Calculated properties

At the LAK on r2SCAN geometries level, an O atom (bonded to 3 In and 1 Ga; 2.71 Å from the defect) at an O vacancy holding one H (charge -1; as H on metal; the missing O was bonded to 3 In and 1 Ga; nearest metals In at 1.6 Å, In at 1.8 Å, In at 2.2 Å, Zn at 3.5 Å and Ga at 3.6 Å) in non-crystalline InGaZnO4 (remark: such values missed their lab check; a learned potential made the glass; metals trap two of the electrons, and in HSE06 such forms are almost never as stable as charge +1) shows a C_Q (e²qQ/h) of ¹⁷O of 4.67 MHz. At the HSE06 level, a native C interstitial (C_i) in 4H-SiC (P6_3mc) (in its lowest form at each charge) (remark: not checked against measurements) shows a lowest principal value of the elastic dipole tensor for q = +1, EF = E_VBM (positive = expansive) of 7.5 eV, a median eigenvalue of Pij for q = +1 and EF = Ev (positive = lattice expansion) of 17.0 eV and a maximum principal elastic dipole, charge +1, EF − E_VBM = 0 (positive for expansion) of 26.7 eV. At the HSE06 on r2SCAN geometries level, an O atom (bonded to 1 In and 2 Ga; 2.94 Å from the defect) at an O vacancy holding one H (charge +1; as H on metal; the missing O was bonded to 3 In; nearest metals In at 2.0 Å, In at 2.1 Å, In at 2.2 Å, In at 3.2 Å and Ga at 3.6 Å) in amorphous oxide with a metal composition of In:Ga:Zn = 3:1:1 (remark: such values missed their lab check; a learned potential made the glass) shows a C_Q (e²qQ/h) of ¹⁷O of 4.47 MHz. According to rev-vdW-DF2//r2SCAN+rVV10, the etch step (*O)3SiF + H2O(g) + H2O(g) → (*O)2SiF(OH) + *OH + H2O(g) (H2O breaking the Si-O back bond, with a second H2O as the proton's relay) on α-cristobalite SiO2(101) with 4.9 single silanols per nm² (1.63 nm² cell) (remark: not checked against measurements) has a coadsorption energy E_coads of both reactant molecules (negative = bound) of -1.13 eV, an E(separated products) − E(separated reactants) of 0.38 eV, an energy of reaction for the most favourable site examined, with reactants and products at infinite separation of -0.14 eV and an energy change on forming the adsorbed products from the separated reactants of -0.03 eV. According to RPBE ΔSCF on r2SCAN+rVV10 geometries, a surface Ru atom (bonded to H, 6 Al and 4 Ru, and to Al of the adsorbate; 0.1 Å above the adsorbate-free surface's top heavy atom) beside intact adsorbed AlHMe2 on clean RuAl(110) (coverage 1.00 per nm²) (remark: its lab check passed, but had no case like this; partly dissociated, with a bond stretched by over 18%; at best metastable, as a reacted form is lower) has a Ru 3d5/2 binding energy shift relative to the substrate peak of 0.27 eV. At the r2SCAN on HSE06 geometries level, Ti in an interstitial position (Ti_i) in diamond cubic Si (Fd-3m) (charge +1, spin 3/2, about Td symmetry, nucleus: Si with 4 Si at 2.35 to 2.36 Å, 5.95 Å from the atom with the most spin, mean of 12 alike) (remark: the isotropic part lacks core polarization) shows an isotropic part of the ²⁹Si hyperfine tensor of -2.94 MHz and an anisotropic HF interaction constant b for ²⁹Si (defined by A∥ = a + 2b) of -0.22 MHz. According to HSE06, a Mg dopant on a Hf site (MgHf) in monoclinic ZrHfO4 (Pc) (net spin 1 μB at charge -1 and 0 μB at charge -2) (remark: one charge is never the lowest (negative U)) has a mass-weighted structural difference ΔQ = (Σ mi ΔR_i²)^½ between charge states -1 and -2 of 2.79 amu^½ Å and a largest single-atom relaxation between charge states -1 and -2 of 0.17 Å. According to RPBE, a single Mo adatom on Co(0001) with Pd in a quarter of its top layer (remark: functionals disagree on its spin; the added element's arrangement is assumed) has an energy change on exchange with a top-layer atom of -0.197 eV. According to PBE0-D3(BJ)/SMD//B3LYP-D4, the aqueous cleavage of the Si-N bond of Si(NH2)2F-NHSiH3 (a cluster model of silicon nitride) by H2O2 (keeping its O-O bond) (3 further explicit waters, etchant at 1 mol/L, associative path) (remark: this method missed its lab check) has a G(reactant complex) − G(separated reactants) at 25 °C of 12.7 kJ/mol, a first transition-state free energy referenced to the reactants at infinite separation (silicon–oxygen bond formation, 25 °C) of 40.4 kJ/mol, a Gibbs free energy at 25 °C of adduct intermediate Int1 referenced to the infinitely separated reactants of 26.9 kJ/mol, a G_rel of intermediate 2 (adduct, 25 °C, reference: reactants at infinite separation) of 42.2 kJ/mol, a ΔG(separated reactants → adduct IM3) at 25 °C of -23.9 kJ/mol and a free energy ΔG of the fourth reaction intermediate referenced to infinitely separated reactants (adduct, 25 °C) of -7.6 kJ/mol. Experiment gives Zr2Si (I4/mcm) a volume of 19.39 Å³/atom (diffraction). At the rev-vdW-DF2 level, Zr2Si (I4/mcm) shows an atomic volume of 19.2 Å3/atom. According to PBE0-D3(BJ)//ωB97X-D3(BJ), the gas-phase dissociative electron attachment e⁻ + Rh(C5Me5)(cod) → Rh(C5Me5)⁻ + cod (cod: 1,5-cyclooctadiene) (remark: not checked against measurements) has a 0 K thermochemical threshold energy of 3.23 eV. According to r²SCAN, a Ga atom (neighbours O at 1.86, 1.88, 1.91, 2.02 and 2.06 Å; nearest metal Ga at 2.90 Å; 4.49 Å from the defect) at an O vacancy holding one H (charge 0; as H on metal; the missing O was bonded to 3 Ga; nearest metals Ga at 1.4 Å, Ga at 1.8 Å, Ga at 2.6 Å, Ga at 3.4 Å and Ga at 3.5 Å) in non-crystalline Ga2O3 (remark: not checked against measurements; a learned potential made the glass; this method's Ga and In couplings were 30 to 70% too small in two measured radicals; the isotropic part lacks core polarization; this form is never the stable one in HSE06) has an isotropic hyperfine parameter for ⁶⁹Ga of 38.5 MHz, a ⁶⁹Ga principal hyperfine coupling (smallest in magnitude) of 34.6 MHz, a gallium-69 principal hyperfine parameter A of intermediate magnitude of 35.6 MHz and a principal value of A(⁶⁹Ga) with the largest magnitude of 45.2 MHz. According to optB88-vdW//rev-vdW-DF2, the reaction CHCH2OH* → CCH2OH* + H* on Ir(111) (remark: not checked against measurements) has a ΔE of reaction with adsorbates at infinite separation of -0.39 eV. At the LAK on r2SCAN geometries level, SnO2 (P42/mnm) with Sb on 2.08% of the Sn sites (5.7×10²⁰ cm⁻³) (periodic array of neutral dopants, at the undoped r2SCAN lattice, no spin-orbit coupling) (remark: not checked against measurements) shows an EF − E_CBM of the pure host at equal electron concentration with a homogeneous compensating background charge of 0.862 eV. At the HSE06 on r2SCAN+rVV10 geometries level, wurtzite Ga0.75Sc0.25N doped with 8.33% Lu on the cation sites (stress-free, one quasi-random Ga32Sc12Lu4N48 cell, lowest unconstrained path found for polarization reversal in 48 formula units) shows a calculated energy gap (at the transition state) of 3.20 eV. According to HSE06, Sr-Sn co-doped wurtzite GaN with 25% Sr and 25% Sn on the cation sites (stress-free, one quasi-random Ga24Sr12Sn12N48 cell) (remark: not checked against measurements) has a cell parameter a of 3.470 Å and a lattice constant c of 5.512 Å.